Simulation summary

We ran HSE06 on Ag₂CdGeSeTe₃ [Cm, No. 8] and found that its hole Fermi surface complexity factor (HSE06) is 1.0, its minimum effective mass of holes over all directions at the HSE06 level is 0.17 mₑ, its largest principal hole effective mass (HSE06) is 1.25 mₑ, its minimum same-k energy spacing between the topmost valence band and the next near the valence band maximum in HSE06 is 0.07 eV, its assured valence-band Fermi surface complexity factor N_v*K* from HSE06 is 1.0 and its assured hole density-of-states effective mass (HSE06) is 0.36 mₑ.
We ran r²SCAN on the (112̄0) surface of hexagonal Laves phase Be₂Fe and found that its surface energy σ is 2.9 J m-2.
We ran r²SCAN on the (10-13) surface of ZrPd2P2 [P-3m1] and found that its surface energy σ is 0.9 J m-2.
When Mg₃Sc [Pm3̄m, No. 221] is calculated with r²SCAN, the density is 2.14 g/cm3, the formation energy with respect to competing phases is -7 meV atom⁻¹, the cohesive energy is 2.32 eV atom⁻¹ and the density of states at the Fermi level is 0.97 per eV per atom.
When InO₄V-I is calculated with r²SCAN, the bulk modulus is 131 GPa. In the lab, InO4V (Cmcm) shows a bulk modulus of 69 GPa (powder, synchrotron X-ray diffraction in a diamond-anvil cell).
We ran r²SCAN on La₆O₂Sn₃ [Cmmm, No. 65] and found that its density is 6.03 g/cm3, its formation energy with respect to competing phases is 153 meV atom⁻¹, its cohesive energy is 5.13 eV atom⁻¹ and its density of states at the Fermi level is 0.54 per eV per atom.
When the (221) surface of InS₆Y₃ [Cmc2₁, No. 36] is calculated with r2SCAN+rVV10, the surface energy σ is 0.7 J m-2.
When Al₂BaCu₃ [Cmcm, No. 63] is calculated with r²SCAN, the atomic volume is 19 Å³ per atom.
When the (001) surface of Nb₃Te₂ [I4/mmm, No. 139] is calculated with RPBE, the H adsorption energy (RPBE) is 0.63 eV.
When AlCuTi [Amm2, No. 38] is calculated with r²SCAN, the density is 5.28 g/cm3, the formation energy with respect to competing phases is 35 meV atom⁻¹, the cohesive energy is 4.42 eV atom⁻¹ and the density of states at the Fermi level is 0.42 per eV per atom.
We ran r²SCAN on C₄Hf₄Zr [C2/m, No. 12] and found that its net spin moment is 0.0 μB per atom.
We ran r2SCAN+U on Cr₈Cu₇O₃₂Sb [P1̄, No. 2] and found that its calculated band gap is 0.0 eV.